## GeSi11C2 [R3m], -1.6% uniaxial strain along [0001]
r²SCAN results
cell volume per atom: 17.3 Å3/atom

## In3AlN3Sb [P3m1]
HISS results
cell volume per atom: 17.7 Å3/atom

## GaAl2B2Sb5 [R3m]
GGA-PBEsol results
cell volume per atom: 24.3 Å3/atom

## Ag2AsS3 [Imm2]
optB88-vdW results
cell volume per atom: 22.8 Å3/atom

## α-VIr [Cmmm], -0.5% uniaxial strain along [100]
HSEsol results
cell volume per atom: 13.1 Å3/atom
observed: unstrained VIr (Cmmm): volume 13.67 Å³/atom (diffraction)

## InSnI3 [C2/m]
r2SCAN+SOC results
cell volume per atom: 41.9 Å3/atom

## MgCd2Hg3Te6 [P3m1]
GGA-PBEsol results
cell volume per atom: 34.2 Å3/atom

## La2LiCuSi2 [P-6m2]
MACE-MPA-0 (machine-learned potential) results
cell volume per atom: 22.3 Å3/atom